Calculated properties

When trigonal RuMo₂Si₆ [P3̄m1, #164] (pressure: 6 GPa) is calculated with PBEsol+SOC, the calculated band gap is 0.0 eV.
We ran MACE-MPA-0 (machine-learned potential) on trigonal ordered Ta₀.₅Nb₁.₅VN₃ [P3m1, #156] ((0001)-plane biaxial strain: +1.5%) and found that its energy relative to the unstrained cell is 9.093 meV/atom and its mean in-plane stress, positive in tension is 9.283 GPa.
We ran PBE on tetragonal RuCoSi₄ [P4/mmm, #123] (pressure: 16 GPa) and found that its volume is 13 Å³/atom.
When Fe2CoNi [P2/m] is calculated with PBEsol, the mean Fermi velocity is 2.602 10⁵ m/s and the largest spin moment on one atom is 2.376 μB.
When YSi2TaO8 [I-4m2] is calculated with SevenNet-0 (machine-learned potential), the elastic constant C44 is 74.52 GPa, the Poisson's ratio (Hill average) is 0.316, the longitudinal speed of sound in a polycrystal is 7.475 km/s, the transverse speed of sound in a polycrystal is 3.880 km/s and the elastic Debye temperature is 575.4 K.
When IrCo2NiGe2 [P-4m2] is calculated with SevenNet-l3i5 (machine-learned potential) (remark: without LO-TO splitting), the highest zone-center phonon is 289 cm-1.
In the lab, Si0.75Ge0.25 (diamond-type random alloy, Fd-3m) shows a highest zone-centre phonon of 502 cm⁻¹ (film, 300 K, Raman scattering). When GeSi3 [P3m1] (+1.6% uniaxial strain along [0001], other dimensions held) is calculated with Tersoff (force field) (remark: without LO-TO splitting), the highest zone-center phonon is 508 cm-1.
In the lab, YAlO3 (perovskite, Pnma) shows a formation enthalpy of -1813.4 kJ/mol, or -3.7589 eV/atom (298 K). When trigonal yttrium monoaluminate (YAlO₃) [P3m1, #156] is calculated with r²SCAN, the formation energy is -3.3 eV/atom.
As measured, MoSi2 (I4/mmm) has a volume of 13.42 Å³/atom (diffraction). We ran SCAN on α-moly disilicide and found that its volume is 13 Å³/atom.
When cubic PbLi₂Sn [Fm3̄m, #225] (+4.5% [110]/[001] shear strain) is calculated with PBE (remark: without LO-TO splitting), the highest zone-center phonon is 283 cm-1.
When Ba2PVO6 [P4/mmm] is calculated with PBE, the formation energy is -2.3 eV/atom.
When tetragonal Bi₂RuVO₆ [P4/mmm, #123] is calculated with PBEsol, the magnetic moment is 0.1 μB/atom.
We ran BLYP on an isolated sheet of AgGaSSe and found that its density of states within about 0.2 eV of the Fermi level is 0.759 states/eV per atom.
When cubic Ba₂AgSb [Fm3̄m, #225] is calculated with PBE, the volume is 36 Å³/atom.
When BaSnHfTiO6 [F-43m] is calculated with RPBE, the formation energy is -2.6 eV/atom.
We ran MACE-MPA-0 (machine-learned potential) on trigonal CrFeAs₂ [P3̄m1, #164] (biaxially strained by +1.5% in the (0001) plane, cell otherwise fixed) (remark: doubtful: it relaxed to a cell whose proportions differ from the given one's by over 8%) and found that its energy relative to the unstrained cell is 3.487 meV/atom and its mean in-plane stress, positive in tension is 2.380 GPa.